DFT results

Calculations on Mg2CdSe3 (Cmc21) with r2SCAN+rVV10 yield a volume of 26.7 A^3/atom. Calculations on LiSn4Te7 (P-3m1) with r2SCAN+rVV10 yield a width of the spectral range with hyperbolic behavior of 0.00 eV, a metric chroma (C*) of 9, a perceptual lightness L* of 67, a red–green coordinate a* of 5, a b* of -7 and a smallest eigenvalue of the plasma frequency tensor of 1.69 eV. With TASK, we obtain for Zn3BeTe4 (P-43m) a calculated band gap of 2.93 eV. With r²SCAN, we obtain for LiCu2Ge (Fm-3m) a ΔEf of -0.17 eV per atom. Calculations on TiCuIn (P6_3/mmc) with r²SCAN yield a solar absorptivity of a planar surface of 48 %, a T_vis (daylight, 10 nm thick film) of 28 %, a plasmonic quality factor −ε1/ε2 at 633 nm of 0.00, a reflectivity at 633 nm of 51 %, a mean interband contribution to Im ε between 800 and 2500 nm of 26.5 and a mean absorption cross section per unit volume of a small sphere in water at wavelengths from 700 to 1350 nm of 5.2 μm² per μm³. Calculations on ZrSeS (P3m1) with r2SCAN+rVV10 yield a phononic thermal conductivity κph parallel to the crystallographic a axis at room temperature from the BTE at the r2SCAN level of 12.62 W/m-K, a b-axis lattice thermal conductivity at room temperature from the Boltzmann transport equation with r2SCAN of 12.62 W/m-K, a lattice thermal conductivity along the c axis at room temperature (BTE, r2SCAN) of 3.13 W/m-K, a cutoff MFP giving half of the total lattice thermal conductivity at room temperature by the BTE with the r2SCAN meta-GGA of 66.6 nm, a direction-averaged phonon thermal conductivity of the isotopically pure crystal at room temperature from the Boltzmann transport equation with r2SCAN of 9.65 W/m-K and a r2SCAN BTE 4ph share of heat-carrying phonon scattering at room temperature of 7.0 %. Calculations on kesterite Cu2BeSnS4 (temperature: 300) with derived from AMSET without the carriers' screening of phonons (r2SCAN's bands fitted to HSE06's, with spin-orbit coupling), and from the phonons' Boltzmann equation (r2SCAN) yield a p-type zT_max at 600 K with κ_lat extrapolated from 300 K of 0.415. Calculations on CaSO3 (Pnma) with r²SCAN yield a net spin moment of 0.00 μB/atom. With r2SCAN+rVV10, we obtain for NiVTe2 (Pmna) a T_vis (daylight, 10 nm thick film) of 29 %, a plasmonic quality factor −ε1/ε2 at 1550 nm of 0.00, a reflectivity at 1550 nm of 51 % and a reflectivity difference ΔR between polarisations at λ = 1550 nm of 19 points. Calculations on a (113)-oriented LiTiGa6 surface (P4/mmm) with r²SCAN yield a surface formation energy of 0.64 J/m^2. Calculations on Zn3CrN4 (Pmn2_1) with PET-OMAD, quasi-harmonic to first order, on a structure that the potential relaxed and DFT didn't yield an orientationally averaged coefficient of linear thermal expansion α at room temperature from a machine-learned interatomic potential of 5.3 10⁻⁶/K, a mean linear thermal expansion coefficient from 300 to 1000 K predicted by a machine-learning potential of 6.9 10⁻⁶/K, a Grüneisen parameter γ at room temperature (MLIP) of 0.91, a constant-volume temperature derivative of pressure at room temperature from a machine-learned force field of 2.49 MPa/K, an a-axis CTE at room temperature (MLIP) of 4.5 10⁻⁶/K and a linear thermal expansivity parallel to b at room temperature (machine-learned force field) of 6.7 10⁻⁶/K. With AMSET without the carriers' screening of phonons (r2SCAN's bands fitted to HSE06's, with spin-orbit coupling), we obtain for Rb2CuTaTe4 (Fddd) (temperature: 600, bands: hse06, carriers: electrons, doping: 19) an AMSET thermopower at n = 10¹⁹ cm⁻³ and T = 600 K of -503 μV K⁻¹, a peak n-type thermoelectric power factor S²σ at 600 K from AMSET of 2.7 μW/(cm K²), a maximum n-type power factor along the best axis at 600 K (AMSET) of 6.5 μW/(cm K²), an n-type power factor anisotropy at 600 K (AMSET, best-axis peak over worst-axis value at the same doping) of 10.7 and a zT_max (n-type, 600 K, assumed κ_lat) of 0.16. With r2SCANh, we obtain for montroydite (HgO) an electronic dielectric constant of 5.02, a min ω_opt(Γ) of 37 cm-1 and a maximum phonon frequency ω_max at Γ (with NAC) of 694 cm-1. With r²SCAN, we obtain for PrPtAl (P-62m) a density of 9.41 g cm⁻³, a formation energy with respect to competing phases of 26 meV/atom and a density of states at the Fermi level of 0.62 per eV per atom. With Meep, on r2SCAN, we obtain for Ba2Hg3Tl3 (P-6m2) an image contrast of the mask's dense lines of 95.3 % and a mask's best-focus shift between two pitches of 18.9 nm. Calculations on a (101)-oriented MgSn2O3 surface (Pnma) with r²SCAN yield a surface formation energy of 0.51 J/m^2. Experimentally, CdCO3 (R-3c) has a highest zone-centre phonon of 1393 cm⁻¹ (powder, Raman at ambient conditions). Calculations on otavite (CdCO3) with r2SCAN+rVV10 yield a maximum zone-center phonon frequency without the nonanalytic correction of 1408 cm-1, a phonon frequency ω of the strongest Raman-active mode with 120 < ω < 400 cm⁻¹ of 278 cm-1, a differential Raman cross-section per unit volume of the most intense peak between 120 and 400 cm⁻¹ of 65.6 10⁻⁹ per cm and steradian, a Raman area ratio A_peak/A_total (strongest peak within 120–400 cm⁻¹ over full spectrum) of 42 % and a combined scattering efficiency of all Raman peaks from 120 to 400 cm⁻¹ (longitudinal optical phonons omitted) of 81.2 10⁻⁹ per cm and steradian. With r2SCAN+rVV10, we obtain for a (111)-oriented Tm2Hg surface (Pnma) a surface formation energy of 1.55 J/m^2. With perturbation theory (r2SCAN), we obtain for Ca4As2S (I-42d) an ε∞ used in AMSET of 7.2. Calculations on Ag2SiSe3 (P2_1/c) with r²SCAN yield a bulk elastic modulus of 36 GPa. Calculations on a (211)-oriented RbPd4Sb12 surface (Im-3) with r²SCAN yield a surface formation energy of 0.53 J/m^2. With r²SCAN, we obtain for LiMgPdSn-type VFeCoAl a bulk elastic modulus of 181 GPa. With a fit to the RPA's screening (on r2SCAN's bands), we obtain for KLaSi(CN2)4 (P2_12_12) an inverse screening radius of 1.26 Å⁻¹. With r²SCAN, we obtain for L21 ScCu2In a bulk elastic modulus of 109 GPa.